Computed values

Within DFT-PBEsol, Co8Pt3 (space group C2/m) is found to have a volume of 11.8 Å3/atom.
Within HSE06+D3, C6H12N2PdS4 (space group P-1) (-3% biaxial strain in the (100) plane, other dimensions held) is found to have a calculated electronic band gap of 3.40 eV.
Within PET-OMat-S (machine-learned potential), HgZnS2 (space group P63mc) is found to have a K0 of 57 GPa.
Ta2W3Ti2 (space group R-3m) (on the lattice of Ta2W3Mo2) was studied in HSEsol+SOC, where its calculated electronic band gap equals 0.00 eV.
In2Pb2S3Po2 (space group P-3m1) was studied in hybrid DFT (HSE06), where its calculated lowest direct bandgap equals 0.263 eV.
Within PBEsol+DMFT, Ru2V2Ti2ZrHf (space group P-4m2) is found to have a highest long-lived on-site d-electron moment in the paramagnetic (PM) phase of 2.194 Bohr magnetons and a largest instantaneous d-shell magnetic moment of 2.696 Bohr magnetons.
MoVP2 (space group P6_3/mmc) (on the lattice of MnMoP2) was studied in DFT (r2SCAN), where its c33 equals 442.8 GPa, its c44 equals 213.0 GPa, its Poisson's ratio (Hill) equals 0.236, its longitudinal acoustic velocity (polycrystalline average) equals 7.817 km/s, its polycrystalline shear wave velocity equals 4.595 km/s and its θD from the mean sound velocity equals 631.8 K.
Within DFT (r2SCAN), Hf2Cu2GaSiAs2 (space group P-4m2) is found to have a c33 of 165.2 GPa, a c44 of 77.41 GPa, a Poisson's ratio (Hill) of 0.262, a longitudinal acoustic velocity (polycrystalline average) of 4.926 km/s, a polycrystalline shear wave velocity of 2.798 km/s and a θD from the mean sound velocity of 367.2 K.
Within PBEsol+DMFT, Ta5Ti2 (space group R-3m) (+1% uniaxial strain along [11-20]) is found to have a highest long-lived on-site d-electron moment in the paramagnetic (PM) phase of 0.270 Bohr magnetons, a largest instantaneous d-shell magnetic moment of 1.627 Bohr magnetons and a quasiparticle mass enhancement factor m*/mb of 1.097.
chrome carbide (space group Pnma) (at 3 GPa) was studied in DFT (r2SCAN), where its longest Cr bond length in the first coordination shell equals 2.099 Å and its change in cell volume equals -0.881 %.
Within rSCAN, sodium hexafluoroscandate (space group Fm-3m) is found to have a formation energy of -3.40 eV atom⁻¹.
Within SCAN0, HZnOF (space group Pmn2_1) is found to have a calculated electronic band gap of 5.80 eV. When HZnOF (Pna21) is measured, the optical gap is 3.25 eV (298 K, indirect transition assumed in Tauc analysis, UV-Vis Tauc plot).
MnB (space group Cmcm) (+3% biaxial strain in the (001) plane, other dimensions held) was studied in DFT-PBEsol, where its calculated electronic band gap equals 0.00 eV. Measurements on unstrained MnB (Pnma) find a band gap of 0 eV (a metal, no gap).
Cs2PdF6 (space group Fm-3m) was studied in DFT-PBEsol, where its volume equals 19.8 Å3/atom. Measurements on it find a volume of 20.25 Å³/atom (diffraction).
Within MACE-MPA-0 (machine-learned potential), Rb3CoH6 (space group Fm-3m) is found to have a longitudinal acoustic velocity (polycrystalline average) of 3.445 km/s, a polycrystalline shear wave velocity of 1.887 km/s and a θD from the mean sound velocity of 253.8 K.
Co2NiTi (space group P4/mmm) was studied in mBEEF (remark: doubtful), where its net spin moment equals 0.46 μB/atom.
Within OFR2, Mo2Lu2C3 (space group C2/m) (+0.75% biaxial strain in the (001) plane) is found to have a N(E) within ~0.2 eV of EF of 0.320 states/eV per atom.
Within DFT-PBEsol, Na2BaBe2F8 (space group R-3m) (on the lattice of Na2SrBe2F8) (remark: doubtful) is found to have a mh* (harmonic average over directions) of 3.532 m₀.
ZnNi2Mn (space group R-3m) (on the lattice of MnIr2Zn) was studied in DFT-PBEsol, where its N(E) within ~0.4 eV of EF equals 0.702 states/eV per atom and its max. atomic spin moment ms equals 3.604 Bohr magnetons.
SiMnSe4 (space group C2/m) (-1% biaxial strain in the (100) plane) was studied in r2SCAN+rVV10, where its net spin moment equals 0.49 μB/atom.
MgTaPt2 (space group Fm-3m) was studied in hybrid DFT (HSE06), where its volume equals 16.2 Å3/atom.
Within r2SCAN+D3(BJ), C3H20N4S10 (space group Fmm2) (remark: doubtful) is found to have a mh* (harmonic average over directions) of 4.371 m₀.
Within hybrid DFT (HSE06), Be2Hg3S5 (space group R3m) is found to have a calculated electronic band gap of 1.03 eV.
Within MEAM (force field), Pd2Co (space group Immm) (+2.25% biaxial strain in the (001) plane) is found to have a volume of 13.8 Å3/atom.